| Crystal | Space group | Case | Theory | Remark | Highest optical phonon frequency at Γ [cm^-1] | experimental value |
|---|---|---|---|---|---|---|
| NaAg₃HfS₄ | #215 | - | MACE-MPA-0 (machine-learned potential) | without LO-TO splitting | 356 | - |
| TiNb₅ | #12 | - | PET-MAD-S 1.6 (machine-learned potential) | without LO-TO splitting | 206 | - |
| Al₂O₃ | #36 | (001) plane strained biaxially by +3% | r²SCAN | without LO-TO splitting | 1010 | unstrained Al2O3 (corundum, R-3c): highest zone-centre phonon = 751 cm⁻¹ (ceramic, Raman backscattering) |
| Ag₂TeI₄ | #87 | - | GGA-PBEsol | without LO-TO splitting | 145 | - |
| Sc₄RhIn | #123 | same cell size and shape as Hf₄RhIn | HSE | without LO-TO splitting | 299 | - |
| Ta₂CrRu | #225 | - | GGA-PBEsol | without LO-TO splitting | 272 | - |
| Al₂PAs | #26 | +0.5% [100] uniaxial strain | r²SCAN | without LO-TO splitting | 426 | - |
| hcp Ir | P63/mmc | +3.6% biaxial strain in the (11-20) plane | PBEsol+SOC | without LO-TO splitting | 157 | - |
| B1 MgSe | - | (110) plane strained biaxially by +4.5% | GGA-PBEsol | without LO-TO splitting | 172 | - |
| K₃In₂I₅ | #139 | - | GGA-PBEsol | without LO-TO splitting | 118 | - |
| BaTa₂O₆ | #12 | - | r²SCAN | without LO-TO splitting | 851 | - |
| Y₂Sc₂AlN₅ | #71 | - | GGA-PBEsol | without LO-TO splitting | 671 | - |
| wurtzite CdTe | P63mc | - | HSE | without LO-TO splitting | 141 | CdTe (F-43m): highest zone-centre phonon = 141 cm⁻¹ (Raman scattering) |
| Cu2ZnGeTe3S | Cm | +3.6% uniaxial strain along [010], other dimensions held | GGA-PBEsol | without LO-TO splitting | 290 | - |
| ScNb₂B₆ | #191 | - | BEEF-vdW | without LO-TO splitting | 819 | - |
| CdRu₂Al₃ | #123 | - | HSE | without LO-TO splitting | 429 | - |